| compound | symmetry | system | experiment | method | remark | result |
|---|---|---|---|---|---|---|
| iron(II) bromide | P42/mnm | - | FeBr2 (P-3m1): saturation moment per atom 1.416 μB (in a saturating field, 4.2 K, magnetization above the metamagnetic transition at 3.15 T) | DFT (LDA) | not the ground state | magnetic moment 1.33 μB per atom |
| AuGaI4 | C2/m | at 3 GPa | - | DFT-PBE | doubtful: the gap is so narrow that the bands may be crossed or inverted | calculated smallest direct gap 0.358 eV |
| Ti2YScO6 | P3m1 | - | - | MACE-MPA-0 (machine-learned potential) | - | formation energy -3.14 eV per atom |
| ordered Sn0.9Si0.1 | R3m | - | - | PET-OMAD-S (machine-learned potential) | - | shear modulus (Hill average) 18.15 GPa; Young's modulus (Hill average) 47.61 GPa; elastic constant C11 68.72 GPa; elastic constant C12 28.46 GPa; elastic constant C13 27.61 GPa; elastic constant C33 74.61 GPa |
| ZnSnO2 | I4mm | - | - | DFT (LDA) | - | hole mass (harmonic mean over directions) 0.516 m_e; elastic constant C11 127.8 GPa; elastic constant C12 130.4 GPa; elastic constant C13 57.74 GPa; elastic constant C33 164.2 GPa |
| Mn2STe | Pm | +0.75% uniaxial strain along [100] | - | DFT-PBEsol | - | largest spin moment on one atom 3.519 μB; energy relative to the unstrained cell 0.201 meV/atom; uniaxial stress, positive in tension 0.332 GPa |
| Pb2YInSe5 | Cmc21 | - | - | HSE06@PBE | - | calculated smallest direct gap 1.921 eV |
| α-sodium aluminate | - | +2.4% (0001) biaxial strain, out-of-plane dimension fixed | - | GW (G₀W₀@PBEsol) | - | calculated smallest direct gap 6.900 eV |
| B20 manganese monosilicide | - | - | saturation moment per atom 0.2 μB (magnetization measurement) | DFT (LDA) | - | magnetic moment 0.48 μB per atom |
| RuNbO4 | Cmmm | under biaxial strain of +2.4% in the (100) plane | - | revPBE | - | magnetic moment 0.03 μB per atom |
| titanium tribromide | - | 2D form, ε_biax = -0.75% in plane | - | DFT-HSE06 | - | largest spin moment on one atom 0.922 μB |
| ordered Mg0.5Zn0.5O | R3m | under biaxial strain of +2.4% in the (0001) plane | - | DFT (LDA) | - | energy relative to the unstrained cell 10.78 meV/atom; mean in-plane stress, positive in tension 6.105 GPa |
| ordered PdGe0.5Si0.5 | Pmn21 | - | - | DFT-PBEsol | - | longest distance from Si to its first shell of neighbours 2.859 Å |
| Li2C3 | C2/m | - | - | DFT-PBE | - | calculated band gap 0.00 eV |
| Ag3Sn | Pm-3m | - | Ag3Sn (Pmmn): volume 18.49 Å³/atom (diffraction) | DFT-PBEsol | - | volume 18.2 Å³ per atom |
| zinc germanium nitride | R3m | +1.6% (0001) biaxial strain, out-of-plane dimension fixed | unstrained ZnGeN2 (Pna21): highest zone-centre phonon 785.9 cm⁻¹ (single crystal, polarized micro-Raman) | PET-OMAD-S (machine-learned potential) | without LO-TO splitting | highest zone-center phonon 742 cm⁻¹ |